DFT results

crystal	space group	system	theory	remark	result	measured
ZrV3Si8	C222	on the lattice of ZrTi3Si8	DFT (LDA)	-	computed band gap 0.0 eV	-
L12 Ag3Au	Pm-3m, No. 221	on the lattice of Ag3In	WC	doubtful	mean Fermi velocity 10.69 10⁵ m/s	-
Hg2SSe	P-4m2, No. 115	+1% uniaxial strain along [001]	DFT-PBEsol	-	energy relative to the unstrained cell 0.190 meV/atom; uniaxial stress, positive in tension 0.236 GPa	-
Zr2Fe3Ge	P6_3/mmc, No. 194	-2.4% biaxial strain in the (0001) plane	DFT-r2SCAN	-	volume 15 Å³/atom	-
InAl2GaAs3Sb	Cm	Cm order with 46% unlike pairs	DFT (LDA)	doubtful: it includes the strain energy of another functional's geometry	energy relative to the Cm order with 54% unlike pairs 0.311 meV/atom	-
Sn3Zn3As4	P-42m, No. 111	at 1 GPa	DFT-PBE	doubtful	density of states within about 0.2 eV of the Fermi level 0.251 states/eV per atom	-
RuCoSi4	R-3m, No. 166	at 2.5 GPa	DFT-PBEsol	-	lattice constant a 3.722 Å; lattice constant c 20.16 Å; density 5.609 g/cm³; mean distance to the nearest neighbour 2.293 Å; shortest distance from Co to its first shell of neighbours 2.241 Å; longest distance from Co to its first shell of neighbours 2.305 Å	-
Lu2F3Cl3	P-6m2	-	DFT-PBEsol	-	volume 16 Å³/atom	-
In2GaP3	P3m1, No. 156	+1.5% biaxial strain in the (0001) plane	WC	-	electron effective mass 0.06 m_e	-
alpha-Sn	-	-	DFT-PBEsol	-	volume 35 Å³/atom	volume = 34.19 Å³/atom (diffraction)
WMoS3Se	P3m1, No. 156	+2% biaxial strain in the (0001) plane	PBE+D3(BJ)	without LO-TO splitting	highest zone-center phonon 435 cm-1	-
HfZr4O10	I4/m, No. 87	-	SevenNet-l3i5 (machine-learned potential)	-	volume 11 Å³/atom	-